crystal  symmetry  case  method  remark  result  observed
Nb2V5  P6/mmm  -  r2SCAN meta-GGA  -  magnetic moment per atom 0.00 μB per atom  -
ZnGe3Sb2  Pmma  -  r2SCAN+rVV10  -  magnetic moment per atom 0.00 μB per atom  -
tetragonal Fe2CoPt  P4/mmm, tetragonal  -  r2SCAN meta-GGA  -  magnetic moment per atom 0.00 μB per atom  -
tetragonal Hf2GaSb3  P-4m2, tetragonal  -  r2SCAN meta-GGA  -  cell volume per atom 22.1 Å3/atom  -
rhombohedral ordered Sn0.25Si0.75  R-3m, rhombohedral  -  r2SCAN meta-GGA  -  mass density 3.58 g cm⁻³; formation energy with respect to competing phases 123 meV/atom; cohesive energy E_c 4.19 eV per atom  -
rhombohedral Th3BiSb3  R3c, rhombohedral  (02-21) surface  r2SCAN+rVV10  -  E_surf 1.11 J/m²  -
orthorhombic In2Ta2O5  Imm2, orthorhombic  -  r2SCAN meta-GGA  -  E_f -2.27 eV per atom  -
rhombohedral ordered Rb4CI1.5Br1.5  R-3m, rhombohedral  -  HSE06 hybrid DFT  -  computed lowest direct bandgap 3.57 eV  -
orthorhombic LiMg3BiTe2  Pmn2_1, orthorhombic  light: sun, lifetime: 1, gap: HSE06, bands: semilocal  AMSET (on r2SCAN's bands)  -  electron mobility (μ_e) of the cell's absorber 361.3 cm2/V·s; hole drift mobility in the PV cell 79.4 cm2/V·s  -
monoclinic Ni4Co3V9B18N18Cl32  Cm, monoclinic  -  HSE06 hybrid DFT  -  computed lowest direct bandgap 2.28 eV  -
MnPO4  Pnma  -  r2SCAN meta-GGA  -  magnetic moment per atom 0.00 μB per atom  -
monoclinic Ti2TaC  P2_1/m, monoclinic  NSP calculation  r2SCAN meta-GGA  -  cell volume per atom 14.6 Å3/atom  -
LiErO2  I41/amd  -  DD-RSH-CAM  4f levels left out  computed band gap E_g 7.62 eV  -
Mg2CrBi  P4mm  -  PET-OMat, harmonic, on a structure that the potential relaxed and DFT didn't  -  lowest Γ-point optical phonon frequency from a machine-learned potential (negative if imaginary) -4 cm^-1; maximum phonon frequency at Γ from a machine-learned interatomic potential (no NAC) 326 cm^-1; lowest cell-doubling zone-boundary phonon frequency (MLIP, imaginary modes shown as negative) -70 cm^-1; most negative phonon frequency (MLIP, 0 if no imaginary modes) -70 cm^-1; phonon ω_max (MLIP) 326 cm^-1  -
Ruddlesden-Popper Ca3Ru2O7  -  -  r2SCAN meta-GGA  the magnetic order is undecided  largest local moment 1.13 μ_B; magnetization 0.32 T; absolute value of the spin polarization at E_F 100 %; energy of the lowest non-ferromagnetic order relative to the ferromagnetic state 0.0 meV per magnetic atom  ordered moment = 1.95 μB (orthorhombic bilayer Ruddlesden-Popper, single crystal, for Ru, vibrating sample magnetometry)
tetragonal LuScCr4Si4  P4/mmm, tetragonal  -  r2SCAN meta-GGA  -  cell volume per atom 16.0 Å3/atom  -
Cu3ScO3  Pnna  -  r2SCAN+rVV10  -  magnetic moment per atom 0.00 μB per atom  -
triclinic Ag2ZnSiS4  P1, triclinic  -  r2SCAN meta-GGA  -  E_f -0.62 eV per atom  -
monoclinic RuV2O6  P2_1/c, monoclinic  -  r2SCAN+U+rVV10  -  E_f -2.00 eV per atom  -
Bi3NbO5  P-1  -  r2SCAN+rVV10  -  E_f -1.76 eV per atom  -
zinc-blende VN  -  -  r2SCAN meta-GGA  -  cell volume per atom 11.0 Å3/atom  VN (Fm-3m): volume = 8.77 Å³/atom (diffraction)
monoclinic MgInSi  P2_1/m, monoclinic  -  r2SCAN meta-GGA  -  mass density 4.22 g cm⁻³; formation energy with respect to competing phases 81 meV/atom; cohesive energy E_c 2.95 eV per atom; density of states at the Fermi level 0.26 per eV per atom  -
triclinic GaMoSbSe5  P1, triclinic  -  r2SCAN+rVV10  -  E_f -0.53 eV per atom  -
orthorhombic Ba3Fe2B4C4AsP  Aea2, orthorhombic  -  r2SCAN meta-GGA  -  shear modulus of elasticity 70 GPa; modulus of elasticity 170 GPa  -